DFT results

WC run on tetragonal MgRh5P (P4/mmm, No. 123) (remark: doubtful: it includes the strain energy of another functional's geometry) finished: energy of formation = -0.35 eV per atom
BEEF-vdW run on tetragonal UPd2Ge2 (I4/mmm, No. 139) finished: density of states within about 0.4 eV of the Fermi level = 1.371 states/eV per atom, largest spin moment on one atom = 2.487 μB [lab value: ordered moment 1.97 μB (powder, for U, 4.2 K, neutron diffraction)]
LAK run on Ba5Sb2OTe (P4/mmm) finished: energy of formation = -1.73 eV per atom
optB88-vdW run on orthorhombic Zn2GaMg (Pmma, No. 51) finished: density of states within about 0.2 eV of the Fermi level = 0.302 states/eV per atom
DD-RSH-CAM run on BiOF (R-3m), on the lattice of HoOF finished: calculated smallest direct gap = 5.248 eV [lab value: unstrained BiOF (P4/nmm): band gap 3.64 eV]
PBEsol+DMFT run on tetragonal Fe3Ni2 (I4/mmm, No. 139) finished: calculated band gap = 0.00 eV
DFT-r2SCAN run on orthorhombic Sc5P4Se (Immm, No. 71) finished: volume = 19.1 Å³ per atom
DFT-PBEsol run on hexagonal SrIr2In9 (P6/mmm, No. 191) finished: volume = 24.0 Å³ per atom
DFT-PBEsol run on rhombohedral GdAgO2 (R-3m, No. 166) finished: energy of formation = -2.27 eV per atom
DFT-r2SCAN run on trigonal MoRuIrO6 (P-3m1, No. 164), P = 4 GPa finished: lattice constant a = 3.474 Å, lattice constant c = 16.57 Å, density = 9.306 g/cm³, mean distance to the nearest neighbour = 2.078 Å, shortest distance from Ru to its first shell of neighbours = 2.057 Å, longest distance from Ru to its first shell of neighbours = 2.119 Å
PET-OMat-S+D3(BJ) (machine-learned potential) run on Sn4TiS4Se6 (P3m1) finished: volume = 23.6 Å³ per atom
DD-RSH-CAM run on rhombohedral Na3ScCl6 (R-3, No. 148), constrained to the Na3LuCl6 lattice finished: calculated smallest direct gap = 8.386 eV
DFT-PBEsol run on tetragonal CrPd4Au3 (I4/mmm, No. 139) finished: energy of formation = -0.07 eV per atom
DFT-HSE06 run on CeAg3As2 (P-3m1) finished: largest spin moment on one atom = 0.985 μB
DFT-PBEsol run on tetragonal RuPt2Ni2Co5 (P4mm, No. 99) finished: density = 12.66 g/cm³, mean distance to the nearest neighbour = 2.441 Å, lattice constant a = 2.970 Å, lattice constant c = 13.44 Å, mean distance from the Co site to its 14 nearest neighbours = 2.659 Å
DFT-r2SCAN run on Nb2P3 (Cmcm) finished: volume = 16.1 Å³ per atom
DFT-PBEsol run on monoclinic Zr4FeNiAs2 (Pm, No. 6) finished: density of states within about 0.2 eV of the Fermi level = 0.818 states/eV per atom
rigid-ion Morse (force field) run on orthorhombic strontium tin oxide (Pnma, No. 62), +5.4% shear, axes [001] and [010] finished: energy relative to the unstrained cell = 10.86 meV/atom, shear stress = 4.800 GPa
optB88-vdW run on hexagonal CuH (cuprous hydride) (P6_3mc, No. 186) finished: lowest optical phonon at the zone centre (negative if imaginary) = 98.57 cm⁻¹
DFT-PBEsol run on tetragonal Al2GeSe (I-42d, No. 122), P = 4 GPa finished: elastic constant C33 = 107.6 GPa, elastic constant C44 = 40.19 GPa, Poisson's ratio (Hill average) = 0.326, longitudinal speed of sound in a polycrystal = 5.560 km/s, transverse speed of sound in a polycrystal = 2.827 km/s, elastic Debye temperature = 334.6 K
LDA+SOC run on tetragonal RuNiAl2 (P4/mmm, No. 123) finished: calculated band gap = 0.00 eV
DFT-PBEsol run on orthorhombic BaFe3O4 (Cmmm, No. 65) finished: volume = 14.6 Å³ per atom
PBEsol0 run on orthorhombic SrCaZnP2 (Cmc2_1, No. 36), (001) plane strained biaxially by -3%, remaining dimensions unchanged finished: calculated smallest direct gap = 2.466 eV
DFT-r2SCAN run on MnCo5 (Cmmm) finished: net moment = 1.99 μB per atom
MACE-MPA-0 (machine-learned potential) run on orthorhombic La2Au2AlInGa4 (Pmm2, No. 25) finished: volume = 21.9 Å³ per atom
DFT-HSE06 run on tetragonal W5Si3 (pentatungsten trisilicide) (I4/mcm, No. 140), (110) plane strained biaxially by +0.8% finished: volume = 14.4 Å³ per atom
DFT-PBEsol run on trigonal SnSeO (P3_1, No. 144), (0001) plane strained biaxially by +1% finished: volume = 24.8 Å³ per atom
DFT-HSE06 run on tetragonal CaCu2Sn2 (I4/mmm, No. 139) (remark: doubtful: it includes the strain energy of another functional's geometry) finished: energy relative to the C2/m structure = 37.53 meV/atom
DFT-r2SCAN run on orthorhombic Ni2Cu7Sn3 (Imm2, No. 44) finished: lattice constant a = 3.882 Å, lattice constant b = 11.55 Å, density = 9.337 g/cm³, mean distance to the nearest neighbour = 2.626 Å
DFT-HSE06 run on orthorhombic BaCaCdSb2 (Cmc2_1, No. 36), +2% uniaxial strain parallel to [100] finished: longest distance from Ca to its first shell of neighbours = 3.458 Å, mean transverse strain = -0.612 %
PBEsol+DMFT run on monoclinic Co3Au3Sn2 (Pm, No. 6), +2% uniaxial strain parallel to [010] finished: largest lasting moment of a d shell in the paramagnet = 0.698 μB, largest instantaneous moment of a d shell = 1.524 μB, mass enhancement of the quasiparticles = 2.162
PET-OMat-S (machine-learned potential) run on Cd3HgZn4Te8 (R3m) finished: bulk modulus = 37 GPa